Computed values

When AlN (P63mc) is measured, the volume is 10.43 Å³/atom (diffraction). PET-OMAD-S (machine-learned potential) predicts that AlN (space group Fm-3m, cubic) has a cell volume per atom of 8.3 Å³/atom. DFT (PBEsol) gives Al4GaNPAs3 (space group Cm, monoclinic) a cell volume per atom of 19.4 Å³/atom. PBEsol+D3(BJ) predicts that Cd3N2 (space group P6_3/mmc, hexagonal) has a cell volume per atom of 15.5 Å³/atom. DFT (r2SCAN) gives La5ScRh2Zn4 (space group I4mm, tetragonal) a cell volume per atom of 24.0 Å³/atom. Measurements on MgAl2O4 (Fd-3m) find a volume of 9.42 Å³/atom (diffraction). PET-OMat-S (machine-learned potential) predicts that MgAl2O4 spinel (space group Fd-3m, cubic) has a cell volume per atom of 9.7 Å³/atom. DFT (PBEsol) predicts that AgSbSn (space group Amm2, orthorhombic) has a cell volume per atom of 23.6 Å³/atom. MACE-MPA-0 (machine-learned potential) gives CaZnCN (space group P4/nmm) a cell volume per atom of 12.5 Å³/atom. PET-OMat-S (machine-learned potential) gives TaPd2Ni (space group P4/mmm, tetragonal) ((001) biaxial strain, ε = -1.2%) a cell volume per atom of 14.5 Å³/atom. WC predicts that Sr2Hg2PAs (space group P-6m2, hexagonal) has a cell volume per atom of 25.7 Å³/atom. DFT (PBEsol) gives ScInPbCl6 (space group P312) a cell volume per atom of 30.8 Å³/atom. DFT (r2SCAN) predicts that BaMgAs2 (space group P-6m2, hexagonal) has a cell volume per atom of 28.2 Å³/atom. DFT (r2SCAN) gives Sc6Pd3LiAg2 (space group Immm, orthorhombic) a cell volume per atom of 18.7 Å³/atom.